1. Ta4TiAlInLa4O20 (P-1, no. 2): r²SCAN calculated band gap 1.80 eV
2. Ti2W7N10 (titanium tungsten nitride) (Pm, no. 6): r²SCAN net magnetic moment 0.00 μB/atom
3. K-Na compound K5Na24 (I-43m, no. 217), pH: 0: a Pourbaix diagram (r²SCAN, with tabulated energies of ions and oxides) driving force to decompose in water at pH 0 and 0.34 V 3.46 eV per atom, share of its atoms other than O and H that dissolve or leave as gas at pH 0 and 0.34 V 100 %, volume of the solids with oxygen that it turns into at pH 0 and 0.34 V, over its own 0.0
4. SiNF (R3m, no. 160): r²SCAN+rVV10 exfoliation energy 24.5 meV/Å²
5. TiTaSi2 (titanium tantalum silicide) (P2_1/m, no. 11): GGA-PBEsol net magnetic moment 0.00 μB/atom
6. Sr4Bi2Se (strontium bismuth selenide) (I-42d, no. 122): r²SCAN formation energy -1.44 eV/atom
7. ordered Na0.4Li1.6O (C2/m, no. 12): r²SCAN calculated least direct gap 4.30 eV
8. Ag2Au3Sc5O10 (silver gold scandium oxide) (C2/m, no. 12): r²SCAN bulk modulus 144 GPa
9. ReGaSi (Fdd2), interstitial H: r²SCAN+rVV10, against HSE06's band edges formation energy of interstitial H⁺ at the valence-band top 1.78 eV
10. Ti-Cu-Sn compound TiCuSn (P6_3mc, no. 186): r²SCAN (remark: the magnetic order is undecided) largest atomic moment 0.41 μB, magnetisation 0.00 T, size of the spin polarisation at Fermi level 0.00 %, lead of parallel spins over the best other order -2 meV per magnetic atom
11. LiMg3NiO5 (lithium magnesium nickel oxide) (Cm, no. 8): r²SCAN+U shear modulus 118 GPa, Young's modulus 282 GPa
12. SeO3 (selenium(VI) oxide) (R-3, no. 148): G0W0 with spin-orbit coupling calculated band gap 5.03 eV
13. Zr3CeC2N2 (P2_1/m, no. 11): GGA-PBEsol net magnetic moment 0.00 μB/atom
14. Si3As2H6 (I2_13, no. 199): r²SCAN bulk modulus 5 GPa
15. KLi2AgP2O7 (P21): r²SCAN+rVV10 volume 11.9 Å³/atom
16. MgHfZr4N6 (magnesium hafnium zirconium nitride) (R-3m, no. 166), (10-17)-oriented surface: r²SCAN surface energy 1.93 J/m2
17. Ir-Pt-Cu-Zn compound Ir9Pt12Cu2Zn4 (P-31m, no. 162): DFT-LDA shear modulus 117 GPa, Young's modulus 309 GPa
18. TeO3 (tellurium(VI) oxide) (P2_1/m, no. 11): the study of doping limits (r²SCAN, against HSE06's band edges) p-type doping limit above the valence-band top 1.33 eV
19. GaZn23Ni34NaGe5 (Cmmm, no. 65): r²SCAN density 8.81 g/cm³, energy above competing phases 40 meV/atom, cohesive energy 3.59 eV/atom, states at Fermi level 0.37 per eV per atom
20. PbSb2O6-type strontium metaantimonate (P-31m, no. 162): HSE06 with spin-orbit coupling where it matters, at 300 K density-of-states mass of the electrons in HSE06 0.42 mₑ
21. NaSr4SnSe4 (sodium strontium tin selenide) (I-4, no. 82): r²SCANh net magnetic moment 0.00 μB/atom
22. YZrN2 (yttrium zirconium nitride) (P4/nmm, no. 129): r²SCAN shear modulus 150 GPa, Young's modulus 362 GPa
23. Zn3Si7P6 (I-43m, no. 217): r²SCAN largest atomic moment 0.10 μB, magnetisation 0.06 T, size of the spin polarisation at Fermi level 30 %
24. LiNiPO4 (Cmcm), (010) surface: HSE06, as a correction to r²SCAN+U+rVV10 ionisation energy by HSE06 8.83 eV, electron affinity by HSE06 at the most stable face 3.72 eV